Simulation summary

HISS run on ordered MgHf₀.₅Ti₀.₅O₃ [R3] finished: calculated smallest direct gap = 6.338 eV
GGA-PBEsol run on CsNaSn2Cl6 [R3] finished: calculated smallest direct gap = 2.243 eV
optB88-vdW run on GeSi₂ [P-3m1] finished: calculated smallest direct gap = 1.040 eV
HSE run on Al₅As₃In₂Sb₄ [R3m], at 2 gigapascals finished: calculated smallest direct gap = 1.192 eV
HISS run on N₂NbY [P6₃/mmc], biaxial ε∥ = +1.5%, (0001) plane finished: calculated smallest direct gap = 1.010 eV, energy relative to the unstrained cell = 9.668 meV/atom, mean in-plane stress, positive in tension = 8.481 GPa
DFT-LDA run on Be₃Cd₃SeTe₅ [P3m1] finished: calculated smallest direct gap = 0.779 eV
evGW0@r2SCAN run on Au₂BaSeSiTe₃ [P1], uniaxial strain ∥ [100]: -1.6% finished: calculated smallest direct gap = 1.592 eV
r²SCAN run on YVO4 [I41/amd] finished: calculated smallest direct gap = 3.300 eV [experiment: band gap 3.78 eV (optical absorption)]